| crystal | symmetry | system | method | remark | result | expt. |
|---|---|---|---|---|---|---|
| Pb2SnHfO6 (lead tin hafnium oxide) | R3m | - | DFT-LDA | - | theoretical smallest direct gap 2.919 eV | - |
| ordered Sc0.5Ga0.5N | P3m1 | - | DFT (PBE) | - | theoretical smallest direct gap 2.172 eV | - |
| LuVHg intermetallic | I4mm | - | r2SCAN meta-GGA | not the ground state | net spin moment 1.3 Bohr magnetons per atom | - |
| rutile tin(IV) oxide | P42/mnm | started as Pnnm | DFT (PBEsol) | - | atomic volume 12 A^3/atom | volume 11.92 Å³/atom (diffraction) |
| PtZrCaSrO6 | Pmmm | - | DFT (PBEsol) | - | ΔHf -2.4 eV/atom | - |
| SrAl2HfO6 | R32 | - | TPSS | doubtful: it includes the strain energy of another functional's geometry | ΔHf -3.1 eV/atom | - |
| AlIn2P2As | P3m1 | - | PW91 | - | hole effective mass (harmonic mean over directions) 0.121 m0 | - |
| Zr3PbO4F6 | Fm-3m | at 12 GPa | r2SCAN meta-GGA | - | lowest q = 0 optical phonon frequency ν_opt (minus sign if imaginary) 71.48 1/cm | - |
| Cs4Au6S5 (cesium gold sulfide) | P31m | - | HSE06@PBE | - | theoretical smallest direct gap 3.181 eV | - |
| Fe3Si | Pm-3n | - | DFT (PBE) | - | electronic DOS in a window of about ±0.2 eV centered on the Fermi energy 0.788 states/eV per atom; spin polarization near the Fermi level -10.59 %; largest atomic spin magnetic moment 2.199 μ_B | Fe3Si (DO3 ordered, Fm-3m): ordered moment 1.35 μB (for Fe, polarized neutron diffraction) |
| gallium monotelluride | - | 2D form, on the lattice of GaSe | PBEsol+D3 | - | electron affinity 3.6 eV | - |
| CoNi intermetallic | Fd-3m | - | r2SCAN+rVV10 | doubtful: it includes the strain energy of another functional's geometry | total-energy difference E − E(ordered R-3m) 2.548 meV per atom | - |
| vacancy-ordered double perovskite cesium hexachlorotellurate(IV) | - | - | DFT-LDA | - | hole effective mass (harmonic mean over directions) 1.610 m0 | - |
| ordered Ba0.5Sr0.5F2 | Imma | - | DFT (PBE) | - | CBM effective mass 0.54 m0 | - |
| alpha-trigermanium tetranitride | - | -1.6% biaxial strain in the (0001) plane | DFT (PBEsol) | - | lattice parameter a 8.098 Å; unit cell dimension c 6.017 Å; crystallographic density Dx 5.324 g/cm^3; ⟨dNN⟩ 1.825 Å; smallest first-neighbour distance of nitrogen 1.817 Å; maximum first-shell bond length around nitrogen 1.845 Å | unstrained Ge3N4 (α, P31c): a = 8.196, c = 5.93 Å, density 5.25 g/cm³ |
| ZrTi2PtSi4 (zirconium titanium platinum silicide) | Pm | - | PET-OMat-S (machine-learned potential) | - | ΔHf -0.6 eV/atom | - |